Computed values

PBEsol run on PbF2 (Fm-3m) finished: lattice constant a = 5.899 Å; vs experimental value: a = 5.94 Å (β, fluorite)
AM05 run on C15 Cr2Nb finished: volume = 13.5 Å³/atom; vs experimental value: volume = 14.13 Å³/atom (diffraction)
PBEsol run on cubic RuSe2 finished: energy of formation = -0.49 eV/atom; vs experimental value: formation enthalpy = -175.3 kJ/mol (298.15 K, weighted average of second- and third-law evaluations, selenium vapour pressure)
revPBE, Reuss's bound, as under hydrostatic pressure run on Ca2CuO3 (Immm) finished: bulk modulus = 98 GPa
AM05 run on CsLu7Se11 (Cmce) finished: lattice constant a = 15.898 Å, lattice constant b = 13.808 Å, lattice constant c = 19.483 Å; vs experimental value: a = 15.849, b = 13.858, c = 19.509 Å (293 K, diffraction, on the paper's own axes)
HSEsol run on Al3O12Sc2Y3 (Ia-3d) finished: calculated band gap = 6.13 eV; vs experimental value: band gap = 6.0 eV (garnet, 298 K)
PBE+U run on Pb3BiV3O12 (Cc) finished: calculated least direct gap = 2.77 eV
PBE+D3 run on OsO2 (P42/mnm) finished: net moment = 0.00 μB/atom
r²SCAN+D3 run on CO3Rb2 (P2_1/c) finished: calculated least direct gap = 4.35 eV
r²SCAN+D4 run on diaspore (AlHO2) finished: elastic constant C33 = 266 GPa, elastic constant C44 = 101 GPa, elastic constant C66 = 135 GPa
MS2 run on CrCl2 (Pnnm) finished: lattice constant a = 6.108 Å, lattice constant b = 6.769 Å, lattice constant c = 3.441 Å; vs experimental value: a = 6.624, b = 5.974, c = 3.488 Å (X-ray powder diffraction, on the paper's own axes)
r²SCANh run on CsIO3 (R3m) finished: calculated band gap = 4.28 eV; vs experimental value: band gap = 4.2 eV (powder)
PBE0 run on CsErSe3Zn (Cmcm), after r2SCAN+rVV10 structural relaxation (remark: 4f levels left out) finished: calculated least direct gap = 3.81 eV; vs experimental value: optical gap = 2.56 eV (for the face normal to the 10.9 Å axis, at an unstated temperature, by optical absorption, on a single crystal)
AM05 run on ferroelectric NNaO2 finished: lattice constant a = 3.668 Å, lattice constant b = 5.459 Å, lattice constant c = 5.601 Å; vs experimental value: a = 3.642, b = 5.375, c = 5.653 Å (diffraction, on the paper's own axes)
r²SCAN0 run on DyVO4 (I41/amd) finished: isotropic shear modulus = 57.8 GPa, isotropic Young's modulus = 154 GPa, isotropic Poisson's ratio = 0.331, elastic constant C11 = 277 GPa, elastic constant C12 = 51.7 GPa, elastic constant C13 = 94.5 GPa; vs experimental value: C11 = 242 GPa, C12 = 50 GPa
HSE06+D3 run on hcp Mg (P6_3/mmc) finished: bulk modulus = 43 GPa; vs experimental value: bulk modulus = 34.1 GPa (hcp)